DFT results

Co2AgAl2 in R-3m, rhombohedral
functional: DFT-PBEsol
mean atomic volume: 13.3 Å³/atom

cadmium(II) chloride in P-3m1, trigonal
functional: PBE+D3(BJ)
theoretical density: 4.048 g/cm³
mean nearest-neighbour (NN) spacing: 2.652 Å
length of lattice vector a: 3.855 Å
smallest separation between any cadmium atom and another atom: 2.652 Å
expt.: CdCl2 (R-3m): density = 4.05 g/cm³ (298 K)

CoNiO2 in R-3m, rhombohedral, -1.2% (11-20) biaxial strain
functional: DFT-PBEsol
magnetic moment: 0.25 μ_B/atom

BiSbSTe2, ultrathin sheet, -0.5% in-plane biaxial strain
functional: TPSS
electron affinity χ: 4.35 eV

Cd4ZnTe5 in Imm2, -1% biaxial strain in the (001) plane
functional: DFT-r2SCAN
longest center-to-vertex distance in the Te coordination polyhedron: 2.837 Å
εzz (z normal to the (001) plane): 1.283 %

K2Au2I3Cl3 in Fmm2, orthorhombic
functional: DFT-r2SCAN
remark: doubtful: it includes the strain energy of another functional's geometry
ΔEf: -1.01 eV atom⁻¹

Ag2Cu2Al in R3m, rhombohedral, +1.6% (0001) biaxial strain
functional: DFT-PBE
average DOS within approximately ±0.2 eV of the Fermi level: 0.302 states/eV per atom

KYAg8 in C2/m, monoclinic
functional: DFT-PBE
minimum first-shell coordination distance d_min of Y: 3.053 Å
longest center-to-vertex distance in the Y coordination polyhedron: 3.836 Å

V2O5 in Pmm2
functional: DFT-PBEsol
ΔEf: -2.20 eV atom⁻¹
expt.: V2O5 (Pmmn): formation enthalpy = -373 kcal/mol (298 K)

WTi3Si4 in Pmm2, orthorhombic
functional: DFT-r2SCAN
longest center-to-vertex distance in the W coordination polyhedron: 3.003 Å

molybdenum(VI) oxide-II in P2_1/m, monoclinic
functional: DFT (LDA)
mean atomic volume: 11.8 Å³/atom
expt.: MoO3 (Pnma): volume = 12.69 Å³/atom (diffraction)

ordered Sn0.5Si0.5O2 in Cc, monoclinic, [010], [001] shear strain component = +5.4%
functional: HSE06@PBE
computed smallest direct gap: 4.891 eV

palladium monosilicide in Pm-3m, cubic, 1.5 GPa
functional: WC
average DOS within approximately ±0.2 eV of the Fermi level: 0.331 states/eV per atom
average Fermi velocity: 9.367 10⁵ m/s

RuFe in Cm, monoclinic, -1% (001) biaxial strain
functional: DFT-PBEsol
remark: doubtful
computed band-gap energy: 0.00 eV

indium manganite in R3, rhombohedral, 4 GPa
functional: DFT-PBEsol
mean atomic volume: 10.9 Å³/atom

Ga5Al2PAs6 in R3m, rhombohedral
functional: GFN1-xTB (tight binding)
mean atomic volume: 23.1 Å³/atom

Al2SeS in P-6m2
functional: PBE+D3
conduction-band effective mass: 0.67 m0

Nb3HfO8 in Imm2, orthorhombic
functional: MACE-MPA-0 (machine-learned potential)
mean atomic volume: 12.4 Å³/atom

molybdenum monocarbide in P6_3/mmc, hexagonal
functional: PET-MAD-S 1.6 (machine-learned potential)
ΔEf: -0.04 eV atom⁻¹
expt.: MoC (phase not stated): formation enthalpy = -2 kcal/mol (298 K)

MgHg5S6 in Cm, monoclinic
functional: PET-OMat-S (machine-learned potential)
mean atomic volume: 26.3 Å³/atom

NbC in F-43m, +0.75% uniaxial strain along [111]
functional: DFT-r2SCAN
average DOS within approximately ±0.2 eV of the Fermi level: 0.446 states/eV per atom
average Fermi velocity: 5.806 10⁵ m/s
E_strain: 0.521 meV per atom
tension-positive uniaxial stress: 1.635 GPa

HfSi3C2Ge2 in Cm, monoclinic
functional: MACE-MPA-0 (machine-learned potential)
mean atomic volume: 14.9 Å³/atom

cubic PZO in Pm-3m, cubic, starting from the Pm-3m structure
functional: MACE-MPA-0 (machine-learned potential)
structural energy difference relative to the P4mm form: 43.80 meV per atom

MnCoNi2 in F-43m
functional: DFT-r2SCAN
remark: doubtful: it includes the strain energy of another functional's geometry
ΔEf: -0.05 eV atom⁻¹